[SevenNet-l3i5 (machine-learned potential)] FeCoPd2 in P3m1, trigonal: atomic volume = 13.7 Å³ per atom
[r2SCAN] Y2ZnSnO6 in C2/m, monoclinic, P = 2.5 GPa: calculated E_gap = 3.35 eV
[r2SCAN] MoCrGaC in P-3m1: atomic volume = 12.0 Å³ per atom
[PET-OMat-S (machine-learned potential)] Rh3Co2 in Cmmm, orthorhombic: bulk modulus K = 184 GPa
[r2SCAN] MnIr3Pd in Imm2, orthorhombic, with the lattice vectors of MnCo3Pd: density of states within about 0.2 eV of the Fermi energy = 0.841 states/eV per atom
[r2SCAN+rVV10] TlI-type SnS: calculated Eg^dir = 0.904 eV; vs experiment: SnS (orthorhombic layered, Pnma): smallest direct gap 1.33 eV (single crystal, 300 K, spectroscopic ellipsometry)
[PBEsol] CaSc2Zn6 in P6/mmm, hexagonal, with the lattice vectors of CaLa2Zn6: density of states within about 0.2 eV of the Fermi energy = 0.759 states/eV per atom
[CHGNet 0.3.0 (machine-learned potential)] MgFe2TaO6 in R3, rhombohedral (remark: not the ground state): atomic volume = 11.2 Å³ per atom
[PBEsol] LuSe2 in C2/m: isotropic shear modulus μ (Hill approximation) = 21.62 GPa, aggregate Young's modulus Y (VRH) = 55.21 GPa, ν (Hill average) = 0.277, aggregate compressional wave velocity VP = 3.122 km/s, S-wave velocity of the polycrystalline material = 1.733 km/s
[HSE06@PBE] InBN2 in C2/m, monoclinic: calculated Eg^dir = 1.254 eV
[r2SCAN+rVV10] TaVSSe3 in P3m1: net spin moment = 0.20 μB per atom
[LDA] InGa7Se7S in P3m1, at 1.5 GPa: calculated Eg^dir = 0.705 eV
[BEEF-vdW] Mn3P in I-4 (remark: doubtful): calculated E_gap = 0.00 eV; vs experiment: band gap 0 eV (a metal, no gap)
[LDA] SnGeO4 in Cmmm, orthorhombic: bulk modulus K = 235 GPa
[SCAN] BaSrLi2Sb2 in P-3m1, trigonal (remark: doubtful: it includes the strain energy of another functional's geometry): formation enthalpy = -1.07 eV/atom
[PBEsol] Mg2GaAl3O8 in R3m, rhombohedral, -1.2% biaxial strain parallel to (10-10) (remark: doubtful): reciprocal of the direction-averaged inverse hole effective mass = 2.158 m_e
[PBEsol] Cd3BeTe4 in R3m, rhombohedral: reciprocal of the direction-averaged inverse hole effective mass = 0.196 m_e
[SG4] MgHg3S4 in C2/m: atomic volume = 20.5 Å³ per atom
[SevenNet-0 (machine-learned potential)] K2CP2 in I4/mmm, tetragonal: formation enthalpy = -0.17 eV/atom
[PET-MAD-S 1.6 (machine-learned potential)] Cd2HfZrN4 in P2/m: frequency of the lowest Γ-point optical mode (negative values denote imaginary frequencies) = 83.75 cm-1
[HSE06] Cu3Au-type PdCu3, uniaxially strained by -3% along [111], zero transverse strain: density of states within about 0.2 eV of the Fermi energy = 0.247 states/eV per atom, ⟨vF⟩ = 9.967 10⁵ m/s, strain energy = 9.556 meV/atom, tension-positive uniaxial stress = -7.511 GPa
[HSE06] BeZn2Se2Te in P3m1, trigonal, +2.25% biaxial (10-10) strain at constant perpendicular cell length: me* = 0.15 m_e
[r2SCAN+rVV10] W3Se2Te4 in P3m1, trigonal, uniaxially strained by +0.8% along [1-100]: me* = 0.43 m_e
[MACE-MPA-0 (machine-learned potential)] Mg2CdZnTe4 in Cm, monoclinic, uniaxially strained by -0.5% along [001]: strain energy = 0.097 meV/atom, tension-positive uniaxial stress = -0.187 GPa